{"formula": "ordered Hf₁.₅Zr₁.₅N", "sg": "R32, No. 155", "case": "at 9 GPa", "xc": "DFT (PBEsol)", "density of states within about 0.2 eV of the Fermi level [states/eV per atom]": 0.741}
{"formula": "BaCu₃O₄", "sg": "Cmmm, No. 65", "xc": "r2SCAN meta-GGA", "density of states within about 0.2 eV of the Fermi level [states/eV per atom]": 0.385, "largest spin moment on one atom [μB]": 0.000}
{"formula": "CoPt₃", "sg": "P4/nmm, No. 129", "case": "on the lattice of CoMn3", "xc": "HISS", "calculated band gap [eV]": 0.00}
{"formula": "Au₂Sn₃Pb", "sg": "Pn-3m, No. 224", "xc": "HSE06 hybrid DFT", "remark": "doubtful", "density of states within about 0.4 eV of the Fermi level [states/eV per atom]": 0.517}
{"formula": "Co6TaSi4", "sg": "P-6m2", "xc": "PET-OMat-S (machine-learned potential)", "remark": "without LO-TO splitting", "top optical phonon [cm-1]": 456}
{"formula": "Sn₃Cd₃Se₅Te", "sg": "P4mm, No. 99", "case": "on the lattice of Sn3Ge3Se5Te", "xc": "HSE06 hybrid DFT", "density of states within about 0.4 eV of the Fermi level [states/eV per atom]": 0.110}
{"formula": "CdGeP₂ (cadmium germanium phosphide)", "sg": "P-4m2, No. 115", "xc": "r2SCAN meta-GGA", "volume [Å³/atom]": 22.5, "observed": "CdGeP2 (I-42d): volume 22.15 Å³/atom (diffraction)"}
{"formula": "HgCdZn₅O₇", "sg": "R3m, No. 160", "xc": "HSE06 hybrid DFT", "remark": "doubtful: it includes the strain energy of another functional's geometry", "energy of formation [eV/atom]": -1.22}